Simulation summary

* Ni (Fm-3m), (001) surface, 3.5 Å film: DFT (LDA) vacuum work function 5.20 eV; vs measured: work function = 5.22 eV ((001) face)
* NiPtCu4Fe2 (Amm2): DFT (PBEsol) density of states within about 0.4 eV of the Fermi energy 0.784 states/eV per atom, spin polarization near EF -59.77 %, maximum spin magnetic moment on a single atom 2.807 μB, enthalpy of mixing ΔH_mix from the P-6m2 end members Fe6PtNi and Cu6PtNi 52.35 meV per atom
* (11-20) ordered In0.5Ga0.5Te surface (R-3m), 4.2 Å slab: BLYP electron affinity (EA) 4.45 eV
* (0 1 0) ordered Mg0.5Zn0.5O surface (Cmmm), 3.9 Å slab: PBE+D3 specific surface energy 3.50 J/m2
* BaRhAgAs2 (I-4m2), (100) surface, 6.7 Å film: DFT (PBE) specific surface energy 0.54 J/m2
* B2 AuZn (Pm-3m), (110) surface, 11.2 Å film: DFT (PBEsol) calculated E_gap 0.00 eV; vs measured: bulk AuZn (CsCl type, Pm-3m): band gap = 0 eV (a metal, no gap)
* InScO3 (R3c): DFT (PBEsol) (remark: without LO-TO splitting) top zone-centre optical mode 626 1/cm
* (10-10) GaN surface, 11.2 Å slab: DFT (LDA) electron affinity (EA) 4.59 eV; vs measured: electron affinity = 4.06 eV ((10-10) face, scanning tunnelling spectroscopy in vacuum)
* Si6Ge5C (Cm), neutral Si vacancy (V(Si)) (site 3 of 4), 36-atom simulation cell: DFT (r2SCAN) calculated occupied-unoccupied gap 0.000 eV
* Li3Sb (Immm): GW (G0W0@PBE) calculated E_gap 1.23 eV; vs measured: Li3Sb (α, Na3As type, P63/mmc): band gap = 1.0 eV (thermal gap, approximate)
* Ni6Pd3CoFeMn (Pm): optB88-vdW density of states within about 0.4 eV of the Fermi energy 1.073 states/eV per atom, spin polarization near EF -53.14 %, maximum spin magnetic moment on a single atom 3.491 μB
* Te (C2): PBEsol+D3(BJ) average volume per atom 30.2 Å³/atom; vs measured: Te (P3121): volume = 34.00 Å³/atom (diffraction)
* Ga2Ta3, thin (100)-oriented layer, ca. 10 Å thick, outermost gallium exchanged for lead: DFT (LDA) density of states within about 0.2 eV of the Fermi energy 0.621 states/eV per atom
* AgP2BiSe6 (R-3): r2SCAN+D3(BJ) unit-cell edge length a 6.662 angstrom, length of lattice vector c 39.96 angstrom, density ρ 5.531 g cm⁻³, average distance from each atom to its closest neighbor 2.325 angstrom, average interlayer spacing 6.659 angstrom; vs measured: a = 6.652, c = 39.615 Å (293 K, diffraction)
* Ge7Si3 (Cm), P substituting for Si (next to 3 Ge and 1 Si), 1 in 9: DFT (PBEsol) substitution energy 0.49 eV
* (1 1 0) cubic BAs surface, 6.8 Å slab: DFT (PBE) electron affinity (EA) 4.80 eV